Simulation summary

Ag3GaP2O8 in C2/m, No. 12 by GGA-PBEsol → lowest q = 0 optical phonon frequency ν_opt (minus sign if imaginary) -91.81 cm^-1, mean high-frequency relative permittivity 4.209, direction-averaged n(0) 2.052
NaSr2RbCl6 in R3, No. 146 by PET-OMAD-S (machine-learned potential) → lowest q = 0 optical phonon frequency ν_opt (minus sign if imaginary) 61.99 cm^-1
SrCo2Pb2 in I4/mmm by HSE06 hybrid DFT → formation energy from the elements 0.32 eV atom⁻¹
Ni2In3 in P-3m1, -1.6% uniaxial strain along [11-20] by GGA-PBEsol → V/N 17.2 Å³ per atom [measured: unstrained Ni2In3 (P-3m1): volume = 17.65 Å³/atom (diffraction)]
LiO in P42/mmc by SCAN+rVV10 → mean density of states in a window of roughly ±0.2 eV centred on E_F 0.100 states/eV per atom
CaCdAl8O14 in C2, No. 5, under uniaxial strain of +1.5% in the [010] direction, other dimensions fixed by HSE06 hybrid DFT → calculated bandgap 5.04 eV
In3BN3P in P3m1, No. 156 by PET-OMat-S (machine-learned potential) → V/N 15.2 Å³ per atom
Ga3AlPAs3 in Pmm2, No. 25, uniaxially strained by -0.75% along [010] by r2SCAN meta-GGA (remark: without LO-TO splitting) → highest phonon wavenumber at q = 0 (without LO–TO splitting) 420 cm^-1
ordered ZnS0.6Te0.4 in I-4m2, No. 119 by r2SCAN meta-GGA → lowest q = 0 optical phonon frequency ν_opt (minus sign if imaginary) 46.86 cm^-1, mean phonon thermal conductivity κ_ph at a temperature of 300 K 9.105 W/mK, phonon thermal conductivity perpendicular to the c-axis at room temperature 10.60 W/mK, average κ_L at room temperature (isotopically pure) 9.417 W/mK
In5Sn in C2/m, No. 12 by HSE06 hybrid DFT → formation energy from the elements 0.02 eV atom⁻¹
211 MAX phase vanadium aluminum carbide, uniaxially strained by -3% along [11-20] by r2SCAN meta-GGA → calculated bandgap 0.00 eV [measured: unstrained V2AlC (MAX phase, P63/mmc): band gap = 0 eV (a metal, no gap)]
ordered Sn0.3Si0.7 in I-4m2, No. 119, (001) biaxial strain, ε = -0.5% by r2SCAN meta-GGA → V/N 23.9 Å³ per atom
FeCo2AlC in P4/mmm, No. 123, (100) biaxial strain, ε = +2% by WC → net magnetic moment μ 0.22 μB per atom
MgYCu2 in Fm-3m, No. 225 by HSE06 hybrid DFT → compression modulus 68 GPa
BeZn2SeTeS in Cm, No. 8 by HSE06 hybrid DFT → calculated bandgap 2.40 eV
RhCuAl4 in P3m1, No. 156 by r2SCAN meta-GGA → ρ 5.179 g/cm³, average nearest-neighbour interatomic distance 2.608 Å, cell parameter a 2.796 Å, unit-cell parameter c 13.00 Å, average distance from the Rh site to its 12 nearest neighbors 2.684 Å
ZrSn2SiO8 in Cmm2 by r2SCAN meta-GGA → CBM effective mass 0.36 m_0
Ti3Co in P63/mmc, No. 194 by HSE12s (remark: doubtful: it relaxed to a cell whose proportions differ from the given one's by over 8%) → mean density of states in a window of roughly ±0.2 eV centred on E_F 0.936 states/eV per atom
ordered Hf0.5Zr0.5O2 in Cmmm, No. 65, 6 GPa by GGA-PBEsol → V/N 12.2 Å³ per atom
ZrNbWN3 in P-3m1, No. 164 by r2SCAN meta-GGA → mean density of states in a window of roughly ±0.4 eV centred on E_F 0.359 states/eV per atom
RbK2P in Fm-3m, No. 225 by PBEsol on HSE06 bands with spin–orbit coupling → mean mobility of electrons over crystal directions at room temperature 157.5 cm²/Vs
ordered GaSb0.5As0.5 in R3m, No. 160, SL with (m, n) = (4, 4) by r2SCAN meta-GGA → V/N 25.8 Å³ per atom
MgLuPdAg in F-43m by HSE06 hybrid DFT → calculated bandgap 0.00 eV
KAgSnCl6 in P312, No. 149 by GGA-PBEsol → lowest q = 0 optical phonon frequency ν_opt (minus sign if imaginary) 19.05 cm^-1, mean high-frequency relative permittivity 2.986, direction-averaged n(0) 1.728
B1 niobium carbide, under +5.4% shear between [110] and [001] by HSE06 hybrid DFT → calculated bandgap 0.00 eV [measured: unstrained NbC (Fm-3m): band gap = 0 eV (a metal, no gap)]
Ag2SnSe2Te in Cmc21, No. 36 by HSE06 hybrid DFT → calculated bandgap 0.76 eV
MoP2 (molybdenum diphosphide) in C2/m, No. 12, (001) biaxial strain, ε = -1.5% by HISS → mean density of states in a window of roughly ±0.2 eV centred on E_F 0.103 states/eV per atom, E_strained − E_unstrained 8.799 meV/atom, average in-plane normal stress (+ tensile, − compressive) -6.865 GPa
Zr4Si2CN in P-3m1, No. 164, (0001) biaxial strain, ε = -2.25% by GGA-PBEsol → lowest q = 0 optical phonon frequency ν_opt (minus sign if imaginary) 86.49 cm^-1
Sb2O3 (antimony trioxide) in P21/c, No. 14, (010) biaxial strain, ε = -3.6% by GW (G0W0@HSE06) → calculated bandgap 3.63 eV [measured: unstrained Sb2O3 (senarmontite, Fd-3m): band gap = 4.2 eV]
CuBS2 in I-42d, +3% biaxial strain in the (110) plane by r²SCAN+D3(BJ) → total (electronic + ionic) dielectric constant 9.4
Ir3Au in R-3m, -1% biaxial strain in the (0001) plane by SevenNet-0 (machine-learned potential) → lowest q = 0 optical phonon frequency ν_opt (minus sign if imaginary) 33.80 cm^-1
RbCsMgBrCl3 in I4mm, No. 107 by r2SCAN meta-GGA (remark: doubtful) → direction-averaged hole mass m_h (harmonic mean) 3.051 m_0